{"formula": "barium scandium gold telluride (BaScAuTe3)", "sg": "Cmcm", "xc": "HSE06 hybrid DFT", "formation energy [eV/atom]": -1.32}
{"formula": "In2GeCl6", "sg": "P-3m1", "xc": "rev-vdW-DF2", "remark": "doubtful: two programs disagree under rev-vdW-DF2", "computed smallest direct gap [eV]": 1.670}
{"formula": "Rb3TcO4", "sg": "I-42m", "case": "+2% uniaxial strain along [100], other dimensions held", "xc": "WC", "mean electron effective mass [m_e]": 1.47}
{"formula": "indium niobium bromide (InNbBr5)", "sg": "Imma", "xc": "PBEsol+DMFT", "largest lasting moment of a d shell in the paramagnet [μB]": 0.868, "largest instantaneous moment of a d shell [μB]": 1.727, "mass enhancement of the quasiparticles": 1.823}
{"formula": "Ga3AlS4Cl4", "sg": "Cm", "xc": "rVV10", "shear modulus (Hill average) [GPa]": 12.75, "Young's modulus (Hill average) [GPa]": 32.50, "Poisson's ratio (Hill average)": 0.274}
{"formula": "CrAg3", "sg": "I4/mmm", "xc": "PBEsol+SOC", "net magnetic moment [μB/atom]": 0.00}
{"formula": "tellurium", "sg": "R-3", "case": "at 2 GPa", "xc": "HSE06 hybrid DFT", "computed band gap [eV]": 0.84, "measured": "Te (P3121) at ambient pressure: band gap = 0.33 eV (0 K)"}
{"formula": "Mg2CuPt2MnTi2", "sg": "P-4m2", "xc": "DFT (PBEsol)", "lowest optical phonon at the zone centre (negative if imaginary) [cm⁻¹]": 84.23}
{"formula": "zinc(II) sulfide", "sg": "P63mc", "case": "+1.2% uniaxial strain along [11-20]", "xc": "r2SCAN meta-GGA", "mean transverse strain [%]": -0.328}
{"formula": "CrCo4", "sg": "I4/m", "xc": "DFT-LDA", "computed band gap [eV]": 0.00}
{"formula": "magnesium manganese fluoride (MgMnF6)", "sg": "R-3", "case": "at 10 GPa", "xc": "r2SCAN meta-GGA", "net magnetic moment [μB/atom]": 0.38}
{"formula": "gallium scandium indium nitride (GaSc2InN4)", "sg": "P2/m", "xc": "DFT (PBEsol)", "density [g/cm³]": 6.161, "mean distance to the nearest neighbour [Å]": 2.211, "lattice constant a [Å]": 5.379, "lattice constant b [Å]": 3.190, "lattice constant c [Å]": 5.518, "β of the conventional cell [°]": 109.8}
{"formula": "B5AlN4P2", "sg": "R3", "case": "+1% biaxial strain in the (0001) plane", "xc": "HSE06 hybrid DFT", "volume [Å³/atom]": 9.0}
{"formula": "Si13C", "sg": "I-4m2", "xc": "r2SCAN meta-GGA", "volume [Å³/atom]": 18.5}
{"formula": "BaIn4GeSi2", "sg": "P4/mmm", "xc": "DFT (PBEsol)", "formation energy [eV/atom]": -0.07}
{"formula": "intermetallic Zr4FeGa", "sg": "P4/mcc", "xc": "r2SCAN meta-GGA", "formation energy [eV/atom]": -0.23}
{"formula": "strontium copper gold arsenide (Sr4CuAuAs2)", "sg": "I4mm", "xc": "HSE06 hybrid DFT", "remark": "doubtful: it includes the strain energy of another functional's geometry", "energy relative to the P4/mmm order with 100% unlike pairs [meV/atom]": 55.39}
{"formula": "Cd4SSe2Te", "sg": "P-4m2", "case": "-1% uniaxial strain along [001]", "xc": "DFT (PBEsol)", "mean electron effective mass [m_e]": 0.05}
{"formula": "cadmium zinc selenide (CdZnSe2)", "sg": "Amm2", "xc": "OFR2", "reflectance at 589 nm [%]": 31.86, "refractive index at 589 nm": 3.546, "extinction coefficient at 589 nm": 0.384, "refractive index at 193 nm": 2.044, "extinction coefficient at 193 nm": 2.243}
{"formula": "FeCoPt2", "sg": "P4/mmm", "case": "on the lattice of MoCoPt2", "xc": "DFT (PBEsol)", "orbital moment of the most magnetic element [μB]": 0.073}
{"formula": "NbAu2", "sg": "P6/mmm", "xc": "DFT (PBEsol)", "lattice constant a [Å]": 4.637, "lattice constant c [Å]": 2.738, "density [g/cm³]": 15.85, "mean distance to the nearest neighbour [Å]": 2.698, "measured": "a = 4.61, c = 2.72 Å (diffraction)"}
{"formula": "L12 Co3Pt", "case": "-2.4% biaxial strain in the (110) plane", "xc": "DFT (PBEsol)", "density [g/cm³]": 13.60, "mean distance to the nearest neighbour [Å]": 2.488, "shortest distance from Pt to its first shell of neighbours [Å]": 2.488, "longest distance from Pt to its first shell of neighbours [Å]": 2.595, "strain normal to the (110) plane [%]": 1.803}
{"formula": "intermetallic WRuCo4", "sg": "F-43m", "xc": "HSE06 hybrid DFT", "computed band gap [eV]": 0.00}
{"formula": "KRbH2S2O6", "sg": "P1", "case": "+1.5% uniaxial strain along [001]", "xc": "r2SCAN meta-GGA", "remark": "doubtful", "hole mass (harmonic mean over directions) [m_e]": 4.467}